Computed values

θ-TaN, Ba_Ta defect, 1/18 substitution
functional: r²SCAN+SOC
average DOS within approximately ±0.4 eV of the Fermi level: 0.180 states/eV per atom

TaW6Mo [P4/mmm], neutral Mo-on-W antisite (site 3 of 3), 32-atom cell
functional: BEEF-vdW
average DOS within approximately ±0.4 eV of the Fermi level: 0.428 states/eV per atom

YTa7Se4 [Imm2], far pair
functional: HSE12
average DOS within approximately ±0.4 eV of the Fermi level: 0.281 states/eV per atom

HfTiSe3Te [P21/m], Ta substituting for Ti, 1 in 4
functional: vdW-DF-cx
average DOS within approximately ±0.4 eV of the Fermi level: 0.448 states/eV per atom

Sn2Ge7C3 [Cm], neutral Ge vacancy (site 1 of 7), 48-atom cell
functional: BEEF-vdW
average DOS within approximately ±0.4 eV of the Fermi level: 0.170 states/eV per atom

Ga2Au2Ba [P4/nmm, tetragonal]
functional: OFR2
average DOS within approximately ±0.4 eV of the Fermi level: 0.545 states/eV per atom

WTa10 [C2/m, monoclinic]
functional: r2SCAN
average DOS within approximately ±0.4 eV of the Fermi level: 1.170 states/eV per atom

SnIn2Ni6Sb [P2, monoclinic], Pb_In defect (site 2 of 2), 1/6 substitution
functional: HSE06
average DOS within approximately ±0.4 eV of the Fermi level: 0.380 states/eV per atom

hexagonal ZrO, Sc_Zr defect (6-fold site), with 11.1% scandium
functional: vdW-DF3-opt1
average DOS within approximately ±0.4 eV of the Fermi level: 0.178 states/eV per atom

Al6Rh5Pt [Cmmm, orthorhombic]
functional: HSE06
average DOS within approximately ±0.4 eV of the Fermi level: 0.224 states/eV per atom

tetragonal Fe2B
functional: optB86b-vdW
average DOS within approximately ±0.4 eV of the Fermi level: 0.840 states/eV per atom
spin polarization near the Fermi level: -16.74 %
maximum spin magnetic moment on a single atom: 1.867 μB
measured: ordered moment = 1.9 μB (tetragonal CuAl2-type, for Fe)

B2 GaCo [Pm-3m, cubic], Ca_Ga defect, with 25% calcium
functional: HSE06
average DOS within approximately ±0.4 eV of the Fermi level: 0.230 states/eV per atom

Hf3Ge2 [P4/mbm, tetragonal], Mg_Ge defect, 1/12 substitution
functional: HISS
average DOS within approximately ±0.4 eV of the Fermi level: 0.479 states/eV per atom

inverse perovskite TlCa3N
functional: PBEsol
average DOS within approximately ±0.4 eV of the Fermi level: 0.688 states/eV per atom

Fe2LaKO6 [P4/mmm, tetragonal], K_La^{0} defect, 40-site supercell
functional: PBEsol
average DOS within approximately ±0.4 eV of the Fermi level: 0.308 states/eV per atom
spin polarization near the Fermi level: -19.39 %
maximum spin magnetic moment on a single atom: 2.484 μB

Ta2W3Mo2 [C2/m]
functional: LDA
average DOS within approximately ±0.4 eV of the Fermi level: 0.549 states/eV per atom